Compound, Space group, Case, Method, Remark, Result, lab value
AlBNAs, P3m1, -, LAK, -, volume 12.6 Å³/atom, -
Al3GaSb2As2, Fmm2, +0.8% biaxial strain in the (001) plane, GGA-PBE, doubtful, electron band mass 0.06 m0, -
ScTi6Nb, P-6m2, +4.5% shear strain between [1-100] and [0001], GGA-PBEsol, -, computed bandgap 0.00 eV, -
LaAl2Ge2, P-3m1, -, WC, -, computed bandgap 0.00 eV, "band gap 0 eV (a metal, no gap)"
NaLaMn2O6, P4/mmm, -1.6% uniaxial strain along [110], GGA-PBEsol, not the ground state, largest local spin magnetic moment μ_spin 2.620 μB; strain energy 2.483 meV/atom; σ_uniaxial (tensile > 0) -4.434 GPa, -
Hf2Sn2TeS3Se4, -, "2D sheet, +2% biaxial strain in its plane", GGA-PBE, -, mean distance to the closest neighbouring atom 2.595 Å; thickness between the outermost atoms 3.344 Å; shortest Hf–neighbor distance in the first coordination shell 2.441 Å; maximum first-shell bond length around hafnium 3.014 Å, -
TaWMo2N4, Pmm2, -, PET-MAD-S 1.6 (machine-learned potential), -, volume 10.3 Å³/atom, -
6H-silicon carbide, -, started as P63mc (form 2), r²SCAN+D3(BJ), -, total energy with respect to the P63mc structure (form 1) -0.22 meV/atom, -